Q: What does r2SCAN meta-GGA give for Al2BiLaO6 (space group R3, rhombohedral) (+3% biaxial strain in the (0001) plane) (remark: without LO-TO splitting)?
A: The highest zone-center phonon is 698 cm-1.

Q: What does r2SCAN+D3(BJ) give for MoS4Te4W3 (space group P3m1, trigonal) (-3% biaxial strain in the (0001) plane, other dimensions held)?
A: The mean distance to the nearest neighbour is 2.524 Å, the shortest distance from S to its first shell of neighbours is 2.397 Å and the longest distance from S to its first shell of neighbours is 2.420 Å.

Task: estimate the r2SCAN+D3(BJ) result for HfS4Sn (space group P-3m1, trigonal).
Answer: lowest optical phonon at the zone centre (negative if imaginary) 24.25 cm⁻¹, mean lattice thermal conductivity at 300 K 11.29 W/(m K), lattice thermal conductivity across the c axis at 300 K 16.18 W/(m K) and mean lattice thermal conductivity at 300 K with a single isotope of each element 11.47 W/(m K)

Q: What does HSE06 hybrid DFT give for ZnS (space group P63mc) (+1% uniaxial strain along [1-100])?
A: The calculated band gap is 3.24 eV.
As measured, unstrained ZnS (sphalerite, F-43m) has a band gap of 3.6 eV (at Γ).

Q: What does DFT-LDA give for MnNaSe2 (space group I-4m2, tetragonal)?
A: The density of states within about 0.2 eV of the Fermi level is 0.661 states/eV per atom, the mean Fermi velocity is 2.746 10⁵ m/s, the spin polarisation near the Fermi level is 4.08 % and the largest spin moment on one atom is 3.195 μB.

Task: estimate the MACE-MPA-0 (machine-learned potential) result for Co2NbSi2Ta (space group P-4m2, tetragonal).
Answer: volume 15.2 Å³/atom

Task: estimate the HSE06 hybrid DFT result for Au2HgPbTe4 (space group I-42m, tetragonal).
Answer: calculated band gap 0.00 eV

Task: estimate the r2SCAN+SOC result for Ag2AsBa2Bi (space group P-6m2, hexagonal).
Answer: volume 30.7 Å³/atom

Task: estimate the r2SCAN meta-GGA result for CaMg2Sb2 (space group P-3m1, trigonal).
Answer: calculated band gap 1.19 eV

Task: estimate the PET-OMAD-S (machine-learned potential) result for C4Ti2V3 (space group C2/m, monoclinic).
Answer: formation energy -0.73 eV/atom

Task: estimate the DFT (PBEsol) result for Al2BGaN4 (space group I-4, tetragonal).
Answer: elastic constant C13 175.2 GPa, elastic constant C33 336.5 GPa, elastic constant C44 200.8 GPa, Poisson's ratio (Hill average) 0.242, Vickers hardness (empirical estimate) 21.74 GPa and longitudinal speed of sound in a polycrystal 10.02 km/s

Q: What does r2SCAN meta-GGA give for Al3InN3P (space group Pm, monoclinic)?
A: The lattice constant a is 5.582 Å, the lattice constant b is 3.364 Å, the lattice constant c is 5.840 Å, the density is 4.070 g/cm³, the mean distance to the nearest neighbour is 1.968 Å and the β of the conventional cell is 90.01 °.

Task: estimate the r2SCAN meta-GGA result for RbPbIrH6 (space group P3m1).
Answer: calculated band gap 2.28 eV

Q: What does HSE06 hybrid DFT give for InNY3 (space group Pm-3m, cubic) (+1.5% biaxial strain in the (001) plane)?
A: The density of states within about 0.2 eV of the Fermi level is 0.363 states/eV per atom, the energy relative to the unstrained cell is 6.189 meV/atom and the mean in-plane stress, positive in tension is 2.892 GPa.

Q: What does PET-MAD-S 1.6+D3(BJ) (machine-learned potential) give for rock salt barium telluride (space group Fm-3m, cubic) (-0.75% biaxial strain in the (001) plane)?
A: The volume is 42.3 Å³/atom.
Measurements on unstrained BaTe (Fm-3m) find a volume of 42.62 Å³/atom (diffraction).

Q: What does PET-OMat-S (machine-learned potential) give for AlAuSe2 (space group R-3m, rhombohedral)?
A: The elastic constant C11 is 76.03 GPa, the elastic constant C12 is 26.93 GPa, the elastic constant C13 is 38.29 GPa, the elastic constant C33 is 244.6 GPa and the elastic constant C44 is 2.63 GPa.